DFT results

crystal; space group; case; theory; remark; result; expt.
monoclinic Co3Ni4Pd; P2/m, #10; -; PET-OMat-S (machine-learned potential); -; lowest zone-centre optic mode frequency (negative when imaginary) 133.3 1/cm; -
tetragonal CrRu5Si4; P4/mmm, #123; -; HSE06 hybrid DFT; "not the ground state; doubtful"; spin polarisation in the vicinity of the Fermi level 25.66 %; -
tetragonal MgPd6Al; P4/mmm, #123; -; PET-OMAD-S (machine-learned potential); -; formation energy from the elements -0.55 eV/atom; -
orthorhombic InNbBr5; Imma, #74; -; DFT (PBEsol); -; "mass density 3.924 g/cm^3; average nearest-neighbour interatomic distance 2.625 Å; unit cell dimension a 8.798 Å; b 9.812 Å; length of lattice vector c 11.91 Å; average Br-site bond length (first coordination sphere) 2.555 Å"; -
monoclinic CaZnV2O7; C2, #5; -; r2SCAN meta-GGA; -; "polycrystalline shear wave velocity 2.708 km s⁻¹; θ_D from elastic constants 385.1 K"; -
tetragonal UCoGa5; P4/mmm, #123; -; DFT-LDA; -; atomic volume 16.0 Å³/atom; volume = 17.24 Å³/atom (diffraction)
Ta3Ti3WIr5; Cmm2; at 2.5 GPa; HSE06 hybrid DFT; -; atomic volume 15.3 Å³/atom; -
cubic SrTlO3; Pm-3m, #221; on the lattice of BaTlO3; DFT (PBEsol); -; "electronic DOS in a window of about ±0.2 eV centered on the Fermi energy 0.423 states/eV per atom; polycrystalline shear modulus in the Voigt-Reuss-Hill approximation 41.91 GPa; VRH-averaged elastic modulus E 108.3 GPa; stiffness matrix element C11 174.8 GPa; stiffness matrix element C12 42.50 GPa; stiffness matrix element C44 30.61 GPa"; -